First-principles data

Compound  Symmetry  Theory  E_f [eV atom⁻¹]  measured
CaLa2N  R-3m  r²SCAN+rVV10  -0.8  -
copper indium sulfide (CuInS₂)  Pnma, No. 62  r²SCAN  -0.6  CuInS2 (I-42d): formation enthalpy = -221.7 kJ/mol
ScNi₃B₂  Imma, No. 74  r²SCAN  -0.6  -
cesium chromium tribromide (CsCrBr₃)  C2/c, No. 15  r²SCAN+U+rVV10  -1.5  -
Hf3NbSe8  R-3m  r²SCAN+rVV10  -1.4  -
RbPuO₃(SeO₃)  P1, No. 1  r²SCAN  -1.8  -
Ti₄NbN₅  C2/m, No. 12  r²SCAN  -1.8  -
W₂MoMn₅B₂  P4/mbm, No. 127  r²SCAN  -0.1  -
RbKCa₂Sb₂  P4mm, No. 99  r²SCAN+rVV10  -1.0  -
Rb3NbBr8  P63mc  r²SCAN+rVV10  -1.5  -
La₃Zn₉Al₂  Immm, No. 71  r²SCAN  -0.4  -
rhodium monoarsenide (RhAs)  P4/nmm, No. 129  r²SCAN  -0.4  -